Calculated properties

Crystal & Space group & System & experiment & Theory & Remark & V/N [Å^3/atom] \\
\hline
Sc3SeS & P2/m & - & - & vdW-DF3-opt2 & - & 20.3 \\
MgPdPtZr & #216 & - & - & HSE06 hybrid DFT & - & 17.2 \\
CuAg$_2$Pt$_3$ & #164 & -2% uniaxial strain along [11-20] & - & r2SCAN meta-GGA & - & 15.1 \\
NbAu$_3$Te$_4$ & #215 & -1% biaxial strain in the (110) plane & - & DFT (PBEsol) & - & 29.3 \\
GaTlRb$_2$Se$_6$ & #8 & - & - & MS1 & - & 31.5 \\
RuCoCaGe$_2$ & #119 & - & - & DFT-LDA & - & 16.4 \\
Al$_3$MgSr$_2$ & #8 & - & Al3MgSr2 (P63/mmc): volume 29.69 Å³/atom (293 K, diffraction) & MACE-MPA-0 (machine-learned potential) & - & 26.6 \\
cubic antiperovskite Mg$_3$NSb & - & - & - & DFT-LDA & - & 16.3 \\
Pt$_3$Ru & #65 & - & - & r2SCAN meta-GGA & - & 14.8 \\
ZnCu$_2$SiS$_4$ & #31 & +1.5% uniaxial strain along [001] & unstrained ZnCu2SiS4 (Pmn21): volume 18.26 Å³/atom (296 K, diffraction) & PET-MAD-S 1.6 (machine-learned potential) & - & 18.1 \\
Au3KRb2Sb2 & R-3m & under 2 GPa & - & HSE06 hybrid DFT & - & 30.9 \\
ordered BaZr$_{0.5}$Ti$_{0.5}$O$_3$ & #225 & - & - & DFT-LDA & - & 13.2 \\
Fe$_5$Hf & #216 & +3.6% uniaxial strain along [110] & - & HSE06 hybrid DFT & - & 14.1 \\
SnPb$_4$Te$_5$ & #166 & - & - & DFT (PBEsol) & - & 33.0 \\
Mg3CoMn6O16 & P3m1 & - & - & SevenNet-l3i5 (machine-learned potential) & not the ground state & 10.7 \\
AuS$_2$ & #205 & - & - & DFT (PBEsol) & - & 18.9 \\
CdHfN2 & R-3m & - & - & MACE-MPA-0 (machine-learned potential) & - & 12.9 \\
ordered In$_{1.5}$Ga$_{0.5}$NAs & #38 & - & - & DFT (PBEsol) & - & 19.9 \\
AlNb & #129 & - & - & r2SCAN meta-GGA & - & 17.3 \\
InAl2PAs2 & Imm2 & at 0.5 GPa & - & PET-MAD-S 1.6+D3(BJ) (machine-learned potential) & - & 23.2 \\
NbRuP & F-43m & - & - & r2SCAN meta-GGA & - & 16.4 \\
Ce2AuZnSi2 & P-6m2 & - & - & HSE06 hybrid DFT & doubtful & 22.5 \\
Ni$_2$TaAs$_2$ & #164 & - & - & DFT (PBEsol) & - & 14.9 \\
Al$_3$CuSc$_2$ & #187 & - & - & DFT (PBEsol) & - & 17.2 \\